half-Heusler SnPtHf; r²SCAN0; computed energy gap 2.0 eV
spinel Cr2FeS4 (space group No. 227); B3LYP; computed energy gap 2.1 eV
orthorhombic BaV2O8Se (space group No. 62), r²SCAN-relaxed geometry; PBEsol+DMFT at 600 K, paramagnetic; computed energy gap 2.1 eV; vs measured: band gap 2.13 eV (powder, UV-vis diffuse reflectance)
red bronze KMo3O9 (space group C2/m); r²SCAN+U; computed energy gap 0.8 eV
orthorhombic CdSmCsSe3 (space group No. 63); r²SCAN+rVV10 (remark: 4f levels left out); computed energy gap 2.6 eV; vs measured: band gap 2.47 eV (single crystal, (010) face)
monoclinic Na2Zn3Se4O12 (space group No. 15), r²SCAN-relaxed geometry; LC-ωPBE; computed energy gap 10.6 eV
tetragonal Ag2KSbS4 (space group No. 121); B3LYP; computed energy gap 2.1 eV
otavite (CdCO3); rVV10; computed energy gap 2.5 eV
monoclinic In2Na2SiS6 (space group No. 9), r²SCAN-relaxed geometry; DD-r²SCANH with spin-orbit coupling; computed energy gap 4.4 eV; vs measured: band gap 3.27 eV (monoclinic)
Al2FeO4 spinel; AM05; computed energy gap 0.0 eV
CuCrO2 (space group R-3m); r²SCANh; computed energy gap 2.9 eV; vs measured: band gap 3.2 eV
MnPS3 (space group C2/m); PBE+D3 (remark: D3 may have made this false); computed energy gap 1.0 eV; vs measured: band gap 3.0 eV